crystal & symmetry & case & functional & remark & result & experiment \\
\hline
tetragonal lanthanum manganese silicide (LaMn$_2$Si$_2$) & I4/mmm, #139 & +4.5% uniaxial strain along [110] & GGA-PBE & - & lattice constant a 4.100 Å; lattice constant c 10.40 Å; density 5.796 g/cm³; mean distance to the nearest neighbour 2.550 Å; shortest distance from Mn to its first shell of neighbours 2.403 Å; longest distance from Mn to its first shell of neighbours 2.403 Å & unstrained LaMn2Si2 (I4/mmm): a = 4.116, c = 10.615 Å (295 K, powder X-ray diffraction) \\
rhombohedral ZnGeN$_2$ (zinc germanium dinitride) & R$\bar{3}$m, #166 & - & GGA-PBE & - & lattice constant a 2.991 Å; lattice constant c 15.28 Å; density 6.987 g/cm³; mean distance to the nearest neighbour 2.102 Å & - \\
MgLu$_2$S$_4$ thiospinel & - & - & GGA-PBEsol & - & lattice constant a 10.87 Å; density 5.193 g/cm³; mean distance to the nearest neighbour 2.519 Å & a = 10.95 Å (spinel) \\
Mn5FeSn2 & Amm2 & -2% uniaxial strain along [010] & GGA-PBEsol & - & lattice constant a 4.234 Å; lattice constant b 5.261 Å; lattice constant c 9.363 Å; density 9.042 g/cm³; mean distance to the nearest neighbour 2.465 Å; shortest distance from Sn to its first shell of neighbours 2.637 Å & - \\
chalcopyrite zinc germanium diarsenide & - & -1% biaxial strain in the (110) plane & GGA-PBEsol & - & lattice constant a 5.652 Å; lattice constant c 11.08 Å; density 5.402 g/cm³; mean distance to the nearest neighbour 2.424 Å; shortest distance from As to its first shell of neighbours 2.422 Å; longest distance from As to its first shell of neighbours 2.440 Å & unstrained ZnGeAs2 (chalcopyrite, I-42d): a = 5.672, c = 11.153 Å (298 K), density = 5.32 g/cm³ \\
monoclinic GaAl$_2$BP$_4$ & Pm, #6 & -1% biaxial strain in the (001) plane & GGA-PBE & - & lattice constant a 7.404 Å; lattice constant b 3.667 Å; lattice constant c 10.70 Å; density 2.955 g/cm³; mean distance to the nearest neighbour 2.192 Å; shortest distance from P to its first shell of neighbours 1.997 Å & - \\
orthorhombic Nb$_2$AsP & Imm2, #44 & - & GGA-PBEsol & - & lattice constant a 3.354 Å; lattice constant b 3.403 Å; lattice constant c 11.45 Å; density 7.415 g/cm³; mean distance to the nearest neighbour 2.541 Å; shortest distance from Nb to its first shell of neighbours 2.515 Å & - \\
V3BiSb & R-3m & - & r²SCAN & - & lattice constant a 5.616 Å; lattice constant c 20.06 Å; density 8.793 g/cm³; mean distance to the nearest neighbour 2.682 Å; shortest distance from Sb to its first shell of neighbours 2.753 Å; longest distance from Sb to its first shell of neighbours 2.787 Å & - \\
MnGa2S4 & I-4 & no spin & GGA-PBEsol & - & lattice constant a 5.178 Å; lattice constant c 10.44 Å; density 3.828 g/cm³; mean distance to the nearest neighbour 2.203 Å & MnGa2S4 (I-4): a = 5.46 Å (single crystal, X-ray diffraction); MnGa2S4 (α, C2/c): density = 3.6 g/cm³ (X-ray density) \\
Sr2TiSnS6 & P-3m1 & - & GGA-PBEsol & - & lattice constant a 6.623 Å; lattice constant c 5.866 Å; density 3.981 g/cm³; mean distance to the nearest neighbour 2.630 Å & - \\
orthorhombic BiAlPAs & Pmm2, #25 & at 0.5 GPa & GGA-PBEsol & - & lattice constant a 4.029 Å; lattice constant b 4.255 Å; lattice constant c 6.270 Å; density 5.280 g/cm³; mean distance to the nearest neighbour 2.491 Å; shortest distance from P to its first shell of neighbours 2.364 Å & - \\
orthorhombic barium holmium vanadium oxide (BaHoVO$_4$) & Aem2, #39 & - & PBE+U & - & lattice constant a 5.690 Å; lattice constant b 5.538 Å; lattice constant c 12.61 Å & - \\
tetragonal cobalt nickel silicide (Co$_2$Ni$_3$Si$_{10}$) & I4/mmm, #139 & - & GGA-PBEsol & - & lattice constant a 3.779 Å; lattice constant c 26.70 Å; density 5.006 g/cm³; mean distance to the nearest neighbour 2.292 Å & - \\
Ge2Bi2Te5 & Cm & +2% biaxial strain in the (010) plane & GGA-PBE & - & lattice constant a 14.10 Å; lattice constant b 6.183 Å; lattice constant c 9.957 Å; density 6.366 g/cm³; mean distance to the nearest neighbour 2.876 Å; shortest distance from Bi to its first shell of neighbours 2.952 Å & unstrained Ge2Bi2Te5 (trigonal, P-3m1): density = 7.17 g/cm³ (293 K, calculated from lattice parameters) \\
rhombohedral Co-Cu-Bi compound Co$_3$CuBi$_8$ & R$\bar{3}$, #148 & - & GGA-PBE & - & lattice constant a 9.519 Å; lattice constant c 11.00 Å & - \\
Co2NiAgAl4 & Pmmm & -0.5% uniaxial strain along [100] & GGA-PBEsol & - & lattice constant a 2.863 Å; lattice constant b 5.783 Å; lattice constant c 6.045 Å; density 6.510 g/cm³; mean distance to the nearest neighbour 2.478 Å; shortest distance from Al to its first shell of neighbours 2.418 Å & - \\
monoclinic RbFePBr & Cc, #9 & +2% uniaxial strain along [001] & GGA-PBEsol & doubtful & lattice constant a 7.265 Å; lattice constant b 11.77 Å; lattice constant c 5.342 Å; density 3.940 g/cm³; mean distance to the nearest neighbour 2.487 Å; shortest distance from Rb to its first shell of neighbours 3.403 Å & - \\
wurtzite cadmium(II) telluride & P6$_3$mc, #186 & -0.8% biaxial strain in the (0001) plane & GGA-PBEsol & - & lattice constant a 4.532 Å; lattice constant c 7.541 Å; density 5.942 g/cm³; mean distance to the nearest neighbour 2.791 Å; shortest distance from Cd to its first shell of neighbours 2.791 Å; longest distance from Cd to its first shell of neighbours 2.801 Å & unstrained CdTe (P63mc): a = 4.57, c = 7.47 Å; unstrained CdTe (wurtzite, P63mc): density = 5.9 g/cm³ (300 K) \\
trigonal PtS$_2$ (platinum disulphide) & P$\bar{3}$m1, #164 & -0.8% uniaxial strain along [1-100] & PBE+D3(BJ) & - & lattice constant a 3.560 Å; lattice constant c 4.691 Å; density 8.318 g/cm³; mean distance to the nearest neighbour 2.386 Å; shortest distance from Pt to its first shell of neighbours 2.386 Å; longest distance from Pt to its first shell of neighbours 2.392 Å & unstrained PtS2 (CdI2 type, P-3m1): a = 3.544, c = 5.029 Å; unstrained PtS2 (P-3m1): density = 7.66 g/cm³ (298 K) \\
monoclinic titanium zirconium telluride (TiZrTe$_4$) & P2/m, #10 & at 4 GPa & r2SCAN+D3(BJ) & - & lattice constant a 6.319 Å; lattice constant b 3.776 Å; lattice constant c 6.574 Å; density 6.876 g/cm³; mean distance to the nearest neighbour 2.769 Å; mean distance from the Zr site to its 6 nearest neighbours 2.840 Å & TiZrTe4 (P2/m): c = 6.55 Å (X-ray diffraction, on the paper's own axes) \\
rutile magnesium difluoride & P4$_2$/mnm, #136 & -1.6% biaxial strain in the (001) plane & GGA-PBE & - & lattice constant a 4.609 Å; lattice constant c 3.116 Å; density 3.125 g/cm³; mean distance to the nearest neighbour 1.979 Å; shortest distance from Mg to its first shell of neighbours 1.979 Å; longest distance from Mg to its first shell of neighbours 2.017 Å & unstrained MgF2 (sellaite, P42/mnm): density = 3.15 g/cm³ (given as specific gravity); unstrained MgF2 (tP6, P42/mnm): a = 4.62 Å \\
hexagonal tantalum niobium vanadium nitride (TaNbVN$_3$) & P$\bar{6}$, #174 & - & GGA-PBEsol & - & lattice constant a 5.085 Å; lattice constant c 2.813 Å; density 9.670 g/cm³; mean distance to the nearest neighbour 2.043 Å; shortest distance from V to its first shell of neighbours 2.067 Å; longest distance from V to its first shell of neighbours 2.067 Å & - \\
HfTiTe4 & P-3m1 & - & rev-vdW-DF2 & - & lattice constant a 3.847 Å; lattice constant c 13.20 Å; density 7.232 g/cm³; mean distance to the nearest neighbour 2.827 Å & - \\
CsCl-type CuZr & - & - & GGA-PBEsol & - & lattice constant a 3.227 Å; density 7.650 g/cm³; mean distance to the nearest neighbour 2.794 Å; shortest distance from Cu to its first shell of neighbours 2.794 Å; longest distance from Cu to its first shell of neighbours 2.794 Å & a = 3.262 Å (CsCl type); CuZr (amorphous): density = 7.3 g/cm³ (melt-spun metallic glass ribbon) \\
HfReS2Te2 & Imm2 & +1% biaxial strain in the (001) plane & GGA-PBE & - & lattice constant a 6.961 Å; lattice constant b 8.238 Å; lattice constant c 10.58 Å; density 7.488 g/cm³; mean distance to the nearest neighbour 2.549 Å; shortest distance from Hf to its first shell of neighbours 2.439 Å & - \\
tetragonal scandium indium aluminum nitride (ScInAl$_2$N$_4$) & I$\bar{4}$, #82 & -1.2% uniaxial strain along [001] & GGA-PBEsol & - & lattice constant a 4.706 Å; lattice constant c 8.963 Å; density 4.513 g/cm³; mean distance to the nearest neighbour 1.956 Å; shortest distance from N to its first shell of neighbours 1.900 Å; longest distance from N to its first shell of neighbours 2.159 Å & - \\
WAsI & P-6m2 & - & rev-vdW-DF2 & - & lattice constant a 3.393 Å; lattice constant c 12.96 Å; density 9.917 g/cm³; mean distance to the nearest neighbour 2.690 Å & - \\
rhombohedral divanadium trioxide & - & - & GGA-PBEsol & - & lattice constant a 4.781 Å; lattice constant c 14.24 Å; density 5.296 g/cm³; mean distance to the nearest neighbour 1.949 Å; shortest distance from V to its first shell of neighbours 1.949 Å; longest distance from V to its first shell of neighbours 2.015 Å & a = 4.99, c = 13.98 Å (karelianite), density = 5.016 g/cm³ (karelianite, X-ray) \\
orthorhombic Hg$_2$TeO$_3$ (mercurous tellurite) & Pma2, #28 & at 1 GPa & r2SCAN+D3(BJ) & - & lattice constant a 11.19 Å; lattice constant b 5.811 Å; lattice constant c 3.454 Å; density 8.529 g/cm³; mean distance to the nearest neighbour 1.999 Å; shortest distance from O to its first shell of neighbours 1.870 Å & Hg2TeO3 (Pma2): a = 10.576, b = 5.958, c = 3.749 Å (diffraction, on the paper's own axes); Hg2TeO3 (magnolite, Pma2) at ambient pressure: density = 8.108 g/cm³ (calculated from X-ray cell) \\
wurtzite indium monophosphide & - & - & GGA-PBE & - & lattice constant a 4.207 Å; lattice constant c 6.902 Å; density 4.578 g/cm³; mean distance to the nearest neighbour 2.578 Å; shortest distance from In to another atom 2.578 Å & InP (F-43m): density = 4.791 g/cm³ (300 K); InP (P63mc): a = 4.142, c = 6.801 Å (nanostructure, X-ray diffraction) \\
TiVO4 & Cm & +1.2% biaxial strain in the (010) plane & GGA-PBE & - & lattice constant a 12.27 Å; lattice constant b 3.716 Å; lattice constant c 6.617 Å; density 3.743 g/cm³; mean distance to the nearest neighbour 1.833 Å; shortest distance from V to its first shell of neighbours 1.712 Å & - \\
tetragonal NbP (niobium monophosphide) & I4$_1$md, #109 & +1% biaxial strain in the (001) plane & GGA-PBEsol & - & lattice constant a 3.352 Å; lattice constant c 11.19 Å; density 6.544 g/cm³; mean distance to the nearest neighbour 2.524 Å; shortest distance from Nb to its first shell of neighbours 2.524 Å; longest distance from Nb to its first shell of neighbours 2.539 Å & unstrained NbP (tetragonal, I41md): density = 6.5 g/cm³ (298 K); unstrained NbP (β, I41md): a = 3.34, c = 11.408 Å \\